{"compound": "ScPdAuZn", "space_group": "F-43m", "method": "DFT-PBEsol", "mean atomic volume [Å3/atom]": 16.2}
{"compound": "tetragonal NbAu2", "space_group": "#139", "measured": "NbAu2 (P6/mmm): volume 16.69 Å³/atom (diffraction)", "method": "rVV10+SOC", "mean atomic volume [Å3/atom]": 18.1}
{"compound": "Rb2KTa2NbO9", "space_group": "P3m1", "method": "DFT-HSE06", "mean atomic volume [Å3/atom]": 13.2}
{"compound": "rocksaline MgMoN2", "measured": "volume 9.68 Å³/atom (298 K, diffraction)", "method": "MACE-MPA-0 (machine-learned potential)", "mean atomic volume [Å3/atom]": 10.1}
{"compound": "trigonal Na6OTe2", "space_group": "#164", "method": "DFT-HSE06", "mean atomic volume [Å3/atom]": 23.3}
{"compound": "tetragonal BaCaGa", "space_group": "#129", "method": "MACE-MPA-0 (machine-learned potential)", "mean atomic volume [Å3/atom]": 36.9}
{"compound": "Cr2RhN", "space_group": "R3m", "method": "DFT-r2SCAN", "mean atomic volume [Å3/atom]": 10.3}
{"compound": "triclinic Ni3AuSn2Bi", "space_group": "#1", "method": "DFT-r2SCAN", "mean atomic volume [Å3/atom]": 18.0}
{"compound": "monoclinic NbCuTe2", "space_group": "#11", "method": "DFT-PBEsol", "mean atomic volume [Å3/atom]": 21.6}
{"compound": "monoclinic AgCuCdSnSe4", "space_group": "#5", "method": "MACE-MPA-0 (machine-learned potential)", "mean atomic volume [Å3/atom]": 27.1}
{"compound": "Si", "space_group": "C2/m", "measured": "Si (Fd-3m): volume 20.02 Å³/atom (300 K, diffraction)", "method": "r²SCAN+rVV10", "mean atomic volume [Å3/atom]": 21.4}
{"compound": "tetragonal Ta5VPt2", "space_group": "#115", "method": "DFT-PBEsol", "mean atomic volume [Å3/atom]": 16.5}
{"compound": "orthorhombic PtGeS", "space_group": "#29", "method": "MACE-MPA-0 (machine-learned potential)", "mean atomic volume [Å3/atom]": 17.5}
{"compound": "hexagonal TiZnGa", "space_group": "#194", "method": "DFT-r2SCAN", "mean atomic volume [Å3/atom]": 15.1}
{"compound": "monoclinic PdAu2Cu2Zn2", "space_group": "#12", "method": "PET-OMAD-S (machine-learned potential)", "mean atomic volume [Å3/atom]": 14.1}
{"compound": "In5PAs2Sb2", "space_group": "I-4m2", "method": "DFT-PBEsol", "mean atomic volume [Å3/atom]": 30.0}
{"compound": "orthorhombic Sc2PSbO8", "space_group": "#65", "method": "SevenNet-0 (machine-learned potential)", "mean atomic volume [Å3/atom]": 10.9}
{"compound": "PdPtF8", "space_group": "Imm2", "method": "DFT-HSE06", "mean atomic volume [Å3/atom]": 13.2}
{"compound": "orthorhombic CoCuAl2", "space_group": "#67", "method": "DFT-HSE06", "mean atomic volume [Å3/atom]": 12.1}
{"compound": "zinc-blende ZnS", "measured": "volume 19.09 Å³/atom (diffraction)", "method": "DFT-r2SCAN", "mean atomic volume [Å3/atom]": 19.4}
{"compound": "Ca3N2", "space_group": "C2/m", "method": "DFT-PBEsol", "mean atomic volume [Å3/atom]": 16.8}
{"compound": "monoclinic Sb2SSe2", "space_group": "#8", "method": "BEEF-vdW", "mean atomic volume [Å3/atom]": 28.8}
{"compound": "tetragonal Mg3Si2", "space_group": "#127", "method": "DFT-r2SCAN", "mean atomic volume [Å3/atom]": 19.0}
{"compound": "orthorhombic Ca2IrRhZn4", "space_group": "#38", "method": "PET-OMat-S (machine-learned potential)", "mean atomic volume [Å3/atom]": 19.3}
{"compound": "orthorhombic Ti3NbSi2", "space_group": "#42", "method": "DFT-r2SCAN", "mean atomic volume [Å3/atom]": 15.6}
{"compound": "Mg3Ag3Zn2", "space_group": "Immm", "method": "DFT-r2SCAN", "mean atomic volume [Å3/atom]": 17.1}
{"compound": "AlB7Sb8", "space_group": "Imm2", "method": "DFT-HSE06", "mean atomic volume [Å3/atom]": 20.3}
{"compound": "trigonal RuCo2Ag", "space_group": "#156", "method": "DFT-r2SCAN", "mean atomic volume [Å3/atom]": 13.2}
{"compound": "monoclinic Co2Ni3Al5", "space_group": "#12", "method": "DFT-r2SCAN", "mean atomic volume [Å3/atom]": 11.6}
{"compound": "orthorhombic Co6Zn2CdSi3", "space_group": "#65", "method": "r²SCAN+rVV10", "mean atomic volume [Å3/atom]": 11.3}
{"compound": "tetragonal Mg5Rh4In", "space_group": "#123", "method": "DFT-PBEsol", "mean atomic volume [Å3/atom]": 16.0}
{"compound": "tetragonal ZrTi5Fe4Cu2", "space_group": "#139", "method": "DFT-PBEsol", "mean atomic volume [Å3/atom]": 13.4}